crystal  space group  case  experiment  theory  remark  E$_{form}$ [eV per atom]
NiCu$_{3}$  P$\bar{6}$m2, #187  -  -  r²SCAN  -  0.03
ordered AlP$_{0.75}$As$_{0.25}$  R3m, #160  -  -  PBEsol  -  -0.53
ilmenite-type LiNbO$_{3}$  R$\bar{3}$, #148  -  LiNbO3 (hexagonal, R3c): formation enthalpy = -1365.2 kJ/mol (298 K)  PBEsol  -  -2.65
TaNbCN  Pmm2, #25  -  -  MACE-MPA-0 (machine-learned potential)  -  -0.64
BeZn2Se3  I-4m2  -  -  PET-OMAD-S (machine-learned potential)  -  -0.70
B1 ZnS  -  -  ZnS (β, F-43m): formation enthalpy = -203 kJ/mol  PBE+D3(BJ)  -  -0.62
NbVN$_{2}$  P$\bar{6}$m2, #187  -  -  PBE  -  -1.35
A15 V$_{3}$Si  Pm$\bar{3}$n, #223  -  formation enthalpy = -150.7 kJ/mol (cubic)  PBE  -  -0.46
cubic antiperovskite La$_{3}$AlN  -  -  -  LDA+SOC  doubtful: it includes the strain energy of another functional's geometry  -0.87
ZrTaSi  Ima2, #46  -  -  MACE-MPA-0 (machine-learned potential)  -  -0.63
IrRhAl2  P4/mmm  2 + 2 superlattice  -  PBEsol  -  -1.01
CaCrS$_{4}$  I4$_{1}$/amd, #141  -  -  PBEsol  -  -0.83
Li$_{2}$CaSiO$_{4}$  I$\bar{4}$2m, #121  -  -  PBEsol  -  -2.78
TiWAlC  P6$_{3}$mc, #186  -  -  LDA  -  -0.53
Ba$_{4}$S$_{3}$O  Pm$\bar{3}$m, #221  -  -  PBE  doubtful: it includes the strain energy of another functional's geometry  -2.06
HfZrCN  P4/mmm, #123  -  -  PBE  -  -1.41
Cu2MoRu  P4/mmm  -  -  PBE  -  0.31
TiTaAl$_{2}$  Pmmm, #47  -  -  r²SCAN  -  -0.37
TiRu$_{2}$Al  P4/mmm, #123  -  -  BLYP  doubtful: it includes the strain energy of another functional's geometry  -0.74
In$_{2}$AlN$_{2}$As  I$\bar{4}$m2, #119  -  -  PBEsol  -  -0.28
half-Heusler TiNiSn  -  -  -  SCAN  -  -0.68
TaMo$_{2}$B$_{6}$  R$\bar{3}$m, #166  -  -  rSCAN  -  -0.43
Ta$_{3}$VC$_{4}$  Cmmm, #65  -  -  PBEsol  -  -0.62
VW3  Fm-3m  -  -  PW91  -  -0.09
NbMo$_{3}$  Cmmm, #65  -  -  PET-OMAD-S (machine-learned potential)  -  -0.04
Re3Ga  Pm-3n  -  -  PBE  -  0.28
SrSi$_{2}$  P6/mmm, #191  -  SrSi2 (I41/amd): formation enthalpy = -120.9 kJ/mol (298 K, Knudsen effusion mass spectrometry and weight loss)  PBE  -  -0.24
PtNiSi$_{4}$  R$\bar{3}$m, #166  -  -  PET-OMat-S (machine-learned potential)  -  -0.36
LuPdGe  P6$_{3}$mc, #186  -  -  MACE-MPA-0 (machine-learned potential)  -  -0.96
Ti$_{2}$MoAl$_{5}$  P4/mmm, #123  -  -  r²SCAN  -  -0.37
CdGeN$_{2}$  R$\bar{3}$m, #166  -  -  PET-MAD-S 1.6+D3(BJ) (machine-learned potential)  -  0.19
CuBaAs  P$\bar{6}$m2, #187  -  -  SevenNet-0 (machine-learned potential)  -  -0.78